Calculated properties

HSE06 gives Cs3Nb2AsSe11 (space group Cc) (on the r2SCAN+rVV10 structure) a calculated energy gap of 1.94 eV.
r²SCAN0 gives SrMn$_{2}$As$_{2}$ (space group #164) a local spin moment on Mn of 4.43 Bohr magnetons. As measured, it has an ordered moment of 3.6 μB (trigonal CaAl2Si2-type, for Mn, neutron diffraction).
PBE gives PrLuSe3 (space group Cmcm) a formation energy per atom of -1.85 eV/atom.
r²SCAN+rVV10 gives BaMgF$_{4}$ (space group #36) a calculated minimum vertical gap between the valence and conduction bands of 8.04 eV. In the lab, it shows an optical gap of 9.5 eV (absorption onset from transmission and excitation spectra).
vdW-DF3-opt2 gives BaSO$_{4}$ (space group #62) a bulk modulus of 60 GPa. Experiment gives it a bulk modulus of 53 GPa (barite).
RPBE predicts that Fe$_{2}$BP$_{3}$O$_{12}$ (space group #176) has a local spin moment on Fe of 3.80 Bohr magnetons.
HSEsol gives 1T-ZrS$_{2}$ (remark: of the electrons alone, at long wavelengths) a real part of the refractive index of 2.71 and an optical birefringence of 0.822. In experiments on it, the refractive index is 1.74 (along c).
PBE0 predicts that alpha-quartz-type GaAsO4 (space group P3121) has a single-crystal elastic constant C33 of 87.9 GPa, a single-crystal elastic constant C44 of 31.0 GPa and a single-crystal elastic constant C66 of 18.2 GPa. As measured, GaAsO4 (P3121) has a C33 of 103.5 GPa (single crystal, Brillouin spectroscopy), a C44 of 30.7 GPa (single crystal, Brillouin spectroscopy) and a C66 of 19.2 GPa (experiment quoted from Cambon et al.).
rVV10 gives gamma′-Ni3Al (space group Pm-3m) a length of lattice vector a of 3.583 angstrom. Measurements on it find a = 3.577 Å (L1_2, powder, 298 K, annealed, X-ray diffraction).
PBE gives bixbyite Dy$_{2}$O$_{3}$ a length of lattice vector a of 10.671 angstrom. Measurements on Dy2O3 (Ia-3) find a = 10.63 Å (diffraction).
PBE0 gives Cd4As2Br3 (space group Pa-3) a calculated minimum vertical gap between the valence and conduction bands of 2.47 eV.
r²SCANh predicts that half-Heusler HfPtSn has a formation energy per atom of -1.17 eV/atom.